First-principles data

| Formula | Symmetry | Case | Functional | Remark | Result | measured |
|---|---|---|---|---|---|---|
| Mg2Sn (dimagnesium stannide) | Fm-3m | cell parameters taken from Mg2Ge | DFT (PBE) | - | calculated band gap 0.00 eV | unstrained Mg2Sn (antifluorite, Fm-3m): band gap 0.35 eV (at 0 K) |
| NaBiS2 (sodium bismuth disulfide) | R-3m | -1.5% isotropic strain within the (0001) plane | GW (G0W0@PBEsol) | - | calculated smallest direct gap 2.356 eV | NaBiS2 (alloy, Fm-3m): band gap 1.4 eV (nanostructure, optical absorption) |
| RuCo3Ge2Si2 | Cm | -1% biaxial strain in the (001) plane | DFT (PBEsol) | - | lattice constant a 11.29 Å; lattice constant b 3.657 Å; lattice constant c 4.959 Å; density 7.889 g/cm³; mean distance to the nearest neighbour 2.328 Å; shortest distance from Ge to its first shell of neighbours 2.314 Å | - |
| LiH2N | Pccn | - | PBE+D3(BJ) | - | lowest optical phonon at the zone centre (negative if imaginary) 105.5 cm⁻¹; mean electronic relative permittivity 2.978; long-wavelength refractive index (mean over directions) 1.726 | - |
| alpha-tungsten hemicarbide | P-3m1 | biaxially strained by +1.6% in the (0001) plane, cell otherwise fixed | DFT (PBEsol) | without LO-TO splitting | highest zone-center phonon frequency 623 cm-1 | - |
| WMoGe2Si2 | Amm2 | +2% biaxial strain in the (001) plane | DFT (PBE) | - | energy relative to the unstrained cell 14.65 meV/atom; mean in-plane stress, positive in tension 7.844 GPa | - |
| Mg2HgIn2Ga | Pm | - | MACE-MPA-0 (machine-learned potential) | - | lowest optical phonon at the zone centre (negative if imaginary) 21.33 cm⁻¹ | - |
| AlTaO4 (aluminum orthotantalate) | Cmmm | biaxially strained by +2% in the (100) plane, cell otherwise fixed | DFT (PBE) | without LO-TO splitting | highest zone-center phonon frequency 795 cm-1 | - |
| Ru2Rh3CoAl6 | Pmmm | -2% uniaxial strain along [001] | DFT (PBE) | - | density of states within about 0.4 eV of the Fermi level 0.332 states/eV per atom; energy relative to the unstrained cell 4.887 meV/atom; uniaxial stress, positive in tension -5.902 GPa | - |
| Sn2GeSi7 | Imm2 | - | DFT-LDA | - | volume 22.1 Å³/atom | - |
| CoGe2 | Cmce | +0.5% biaxial strain in the (001) plane | PET-MAD-S 1.6 (machine-learned potential) | - | energy relative to the unstrained cell 0.477 meV/atom; mean in-plane stress, positive in tension 1.122 GPa | - |
| KCl (muriate of potash) | - | - | GW (G0W0@LDA) | - | calculated band gap 8.00 eV | band gap 8.7 eV (rock salt, mostly low-temperature values) |
| Cd3Pb | R-3m | - | LAK | - | density of states within about 0.2 eV of the Fermi level 0.399 states/eV per atom; mean Fermi velocity 9.534 10⁵ m/s | - |
| SnCdO2 | Amm2 | - | PBE+D3(BJ) | - | volume 16.7 Å³/atom | - |
| tetragonal lead(II) titanate | - | +1.5% [110] uniaxial strain | r²SCANh | - | calculated smallest direct gap 3.144 eV | - |
| TiAsCl | P3m1 | - | optB88-vdW | - | volume 21.9 Å³/atom | - |
| InB2As2P | P3m1 | - | PET-OMat-S (machine-learned potential) | without LO-TO splitting | highest zone-center phonon frequency 741 cm-1 | - |
| Rb2Cs2PBr | R-3m | - | DFT (PBE) | - | density 2.950 g/cm³; mean distance to the nearest neighbour 3.506 Å; lattice constant a 6.023 Å; lattice constant c 29.43 Å; mean distance from the Br site to its 8 nearest neighbours 3.889 Å | - |
| BaSrHfTiO6 | Pmmm | -3% [001] uniaxial strain | DFT (PBEsol) | - | energy relative to the unstrained cell 10.34 meV/atom; uniaxial stress, positive in tension -8.453 GPa | - |
| Li2ZrWO6 | R3 | - | HSE06@PBE | - | calculated smallest direct gap 5.016 eV | - |
| ScTaO4 (scandium orthotantalate) | P21 | -0.5% [100] uniaxial strain | DFT (PBE) | - | mean electron effective mass 2.20 m_e | - |
| HfNbO4 | P-4m2 | - | WC | - | density of states within about 0.2 eV of the Fermi level 0.642 states/eV per atom | - |
| NbTi3O8 | C2/m | biaxially strained by +2.4% in the (001) plane, cell otherwise fixed | DFT (PBE) | - | mean distance to the nearest neighbour 2.010 Å; shortest distance from Nb to its first shell of neighbours 2.015 Å; longest distance from Nb to its first shell of neighbours 2.054 Å | - |
| ZnCdSc4O8 | F-43m | - | DFT (PBEsol) | - | formation energy -2.95 eV/atom | - |